According to r2SCAN+rVV10, AgCu2 (space group I4/mmm) has an electronic DOS in a window of about ±0.2 eV centered on the Fermi energy of 0.286 states/eV per atom.
According to LDA, MgSb2O6 (space group C2/m) has a heat of formation of -1.61 eV per atom. In experiments on MgSb2O6 (P42/mnm), the formation enthalpy is -1733 kJ/mol (at 298 K, from the Gibbs energy and entropy).
At the PBEsol level, wurtzite AlP (at 2 GPa) shows a volume per atom of 20.0 Å³ per atom.
According to PBEsol, CaVPt₂Sn intermetallic (space group I4̄m2) has a computed electronic band gap of 0.00 eV.
According to r2SCAN+rVV10, B₇NP₆ (space group I4̄m2) has an average electron effective mass of 0.33 m_0.
According to LDA (VWN), the strontium ruthenium oxide SrRu₂O₆ (space group P3̄1m) (-3% biaxial strain in the (0001) plane) has a computed electronic band gap of 0.00 eV. When unstrained SrRu2O6 (P-31m) is measured, the band gap is 0.4 eV (single crystal, 10 K, Ru L3 RIXS).
At the r2SCAN level, eta-AuSn₄ (space group Ccce) (-0.8% biaxial strain in the (001) plane) (remark: without LO-TO splitting) shows a highest phonon wavenumber at q = 0 (without LO–TO splitting) of 139 1/cm.
According to PBEsol, the cobalt palladium silicide CoPdSi (space group F4̄3m) (remark: without LO-TO splitting) has a highest phonon wavenumber at q = 0 (without LO–TO splitting) of 381 1/cm.
According to r2SCAN, the sodium lithium indium oxide NaLiIn₂O₄ (space group I4̄) (remark: doubtful: two programs disagree under PBEsol) has a unit-cell edge length c of 9.681 angstrom.
According to PBEsol, AsCa₄I₂P (space group P2/m) has a bulk modulus B_0 of 35 GPa.
According to r2SCAN-L, Mg₄Sc₃Ag intermetallic (space group Im3̄m) has a computed electronic band gap of 0.00 eV.
According to PBEsol, MgSSeZn (space group P1) (-1.2% biaxial strain in the (001) plane) (remark: without LO-TO splitting) has a highest phonon wavenumber at q = 0 (without LO–TO splitting) of 353 1/cm.